First-principles data

BeMnGeTe4 in #82 by r²SCAN+rVV10 → ρ_calc 5.23 g/cm^3, cohesive energy Ec 3.33 eV per atom
Mg4MnO5 in #12 by r²SCAN+U → ρ_calc 3.99 g/cm^3, energy above the convex hull of competing phases 16 meV per atom
LiCrS2 in #227 by r²SCAN → volume per atom 15.8 Å³/atom [experimental value: LiCrS2 (P-3m1): volume 15.57 Å³/atom (diffraction)]
UO2(OH)2·H2O in Pnc2 by r²SCAN+rVV10 (remark: or more) → conduction-band effective mass 50.00 m_e
KInS2 in #166 by DD-RSH-CAM with spin-orbit coupling → calculated energy by which the lowest direct gap exceeds the band gap with the DD-RSH-CAM functional 0.18 eV
TlBiF6 in #166 by r²SCAN → volume per atom 17.3 Å³/atom
K3Au3Bi2 in #166 by HSE → calculated min. direct gap 1.22 eV
LaRu3B2 in #191, compare: mixture by PBEsol against the same mixture → formation energy with respect to competing phases (PBEsol) 2 meV per atom
NaOH in I4/m by GGA-PBE → calculated min. direct gap 3.00 eV
RbMnO2 in #122 by GGA-PBE → ρ_calc 4.21 g/cm^3, cohesive energy Ec 4.30 eV per atom
Cs2RbI3 in #12 by HSEsol → E_f -1.67 eV per atom
Lu(OH)3 in #182 by r²SCAN+D4 → calculated min. direct gap 3.42 eV
ordered Sr0.5Ca0.5ZnPb in #156 by r²SCAN → magnetic moment per atom 0.00 μB per atom
KCuNiF6 in F-43m by r²SCAN → volume per atom 12.8 Å³/atom
MgSO4 in #63 by r²SCAN+rVV10 → calculated bandgap 6.60 eV
CaBe2N2 in I4/mcm by HSE → E_f -1.15 eV per atom
CoCr2Se4 in #12 by r²SCAN → ρ_calc 5.98 g/cm^3, cohesive energy Ec 3.79 eV per atom
NaLi5(CO3)3 in #1, compare: mixture by PBEsol against the same mixture → formation energy with respect to competing phases (PBEsol) 19 meV per atom
ZrO2 in #51 by GGA-PBE → calculated bandgap 4.34 eV [experimental value: ZrO2 (phase not stated): band gap 5.8 eV]
UOTe in #129 by GGA-PBE → ρ_calc 9.47 g/cm^3, energy above the convex hull of competing phases -52 meV per atom, cohesive energy Ec 5.95 eV per atom, DOS(EF) 1.92 per eV per atom [experimental value: density 10.55 g/cm³ (tetragonal)]
Hf2Ir5Pd in P4/mmm by r²SCAN → calculated bandgap 0.00 eV
Li2TlVO4 in #121 by r²SCAN+rVV10 → volume per atom 13.0 Å³/atom
Be2SiO4 in Cmmm by r²SCAN → volume per atom 7.3 Å³/atom [experimental value: Be2SiO4 (R-3): volume 8.75 Å³/atom (298 K, diffraction)]
W7Al in Im-3m by r²SCAN (remark: the magnetic order is undecided) → magnetic moment per atom 0.04 μB per atom
VF2 in Pbcn by r²SCAN+U+rVV10 → largest site-resolved magnetic moment 2.27 μ_B, saturation magnetization 0.00 T, energetic preference for ferromagnetism over the lowest-lying alternative ordering -8 meV per magnetic atom
Cs2SiSe3 in #12 by HSEsol → calculated min. direct gap 3.22 eV, ρ_calc 4.04 g/cm^3, energy above the convex hull of competing phases -31 meV per atom
GdAl3O6 in #176 by GGA-PBE → calculated bandgap 3.64 eV
pseudocubic CdIn2Se4 by a fit to the RPA's screening (on r²SCAN's bands) → screening wave vector 1.18 Å⁻¹
CrV2O4 in #141 by r²SCAN+U → ρ_calc 4.85 g/cm^3, energy above the convex hull of competing phases 94 meV per atom
Tl-1201 (TlBa2CuO5) by r²SCAN → magnetic moment per atom 0.04 μB per atom
BaSrSnO4 in P4/nmm by r²SCAN → calculated min. direct gap 3.83 eV
CsS3 in P-1 by GGA-PBE → volume per atom 34.5 Å³/atom [experimental value: volume 30.64 Å³/atom (diffraction)]